Formula & Symmetry & System & Theory & Result & measured \\
\hline
YIrC$_2$ & Amm2 & - & DFT-PBE & volume per atom 13.7 Å3/atom & - \\
Hf$_2$Ti$_3$N$_5$ & R$\bar{3}$m & ε$_{biax}$ = +2% in the (0001) plane, all other strains zero & DFT-PBE & mean nearest-neighbor separation 2.207 Å; minimum first-shell distance around Ti 2.180 Å; longest Ti bond length in the first coordination shell 2.210 Å & - \\
lonsdaleite-type Sn & - & - & GFN1-xTB (tight binding) & VRH shear modulus G 20.98 GPa; Young's modulus E in the Hill approximation 56.14 GPa; elastic constant C$_{11}$ 88.89 GPa; elastic constant C$_{12}$ 47.43 GPa; elastic constant C$_{13}$ 37.54 GPa; elastic constant C$_{33}$ 97.01 GPa & Sn (I41/amd): shear modulus = 18.4 GPa (cast); Sn (body-centred tetragonal, I41/amd): Young's modulus = 55 GPa \\
CuZnAlBi$_2$ & Pmmm & - & PBE+D3(BJ) & N(E$_F$) 0.486 states/eV per atom & - \\
Heusler MnCo2Ga & Fm-3m & - & DFT-r2SCAN & volume per atom 11.4 Å3/atom & - \\
hexagonal BN & - & ε$_{biax}$ = +3% in the (0001) plane, all other strains zero & GW (G0W0 from PBEsol) & computed E$_g$^dir 4.767 eV & BN (hexagonal (layered), P63/mmc): smallest direct gap = 6.42 eV (film, 300 K, photocurrent excitation spectroscopy) \\
InAgSn$_2$O$_6$ & I$\bar{4}$2m & - & DFT-r2SCAN & volume per atom 12.4 Å3/atom & - \\
B2 AlNi & Pm-3m & - & SCAN & density of states N(E) averaged over approximately E$_F$ ± 0.2 eV 0.396 states/eV per atom; mean magnitude of the group velocity on the Fermi surface 7.609 10⁵ m/s & - \\
Zr6NbN7 & R-3m & -1.5% biaxial strain in the (0001) plane & BLYP & density of states N(E) averaged over approximately E$_F$ ± 0.4 eV 0.335 states/eV per atom & - \\
BPO$_4$ & I222 & [100] axis strained by +3%, remaining dimensions unchanged & DFT (LDA) & electron band mass 0.63 m_e & - \\
Ni$_2$InBi & Pmn2$_1$ & [010] axis strained by +3.6%, remaining dimensions unchanged & PET-OMat-S (machine-learned potential) & strain energy 7.280 meV per atom; σ$_{uniaxial}$ (tensile > 0) 3.446 GPa & - \\
Ta$_2$Si$_3$C$_2$Ge$_3$ & Imm2 & - & DFT-PBE & D$_{calc}$ 7.027 g/cm3; mean nearest-neighbor separation 2.144 Å; cell length a 3.015 Å; cell length b 3.197 Å; length of lattice vector c 33.74 Å; average first-shell bond length around the Ta site 2.487 Å & - \\
In2VPO8 & Amm2 & +2.4% biaxial strain in the (001) plane & DFT-PBEsol & electron band mass 0.53 m_e & - \\
SnSiO$_4$ & Fmmm & - & DFT-r2SCAN & volume per atom 22.8 Å3/atom & - \\
monoclinic ordered K$_{0.5}$Li$_{0.5}$HO & Pm, monoclinic & -1% biaxial strain parallel to (100) & DFT-PBE & cell length a 4.272 Å; cell length b 3.573 Å; length of lattice vector c 5.481 Å; D$_{calc}$ 1.670 g/cm3; mean nearest-neighbor separation 1.406 Å; minimum first-shell distance around H 0.969 Å & - \\
ZrZn$_2$Al & P4/mmm & - & MACE-MPA-0 (machine-learned potential) & bulk elastic modulus 120 GPa & - \\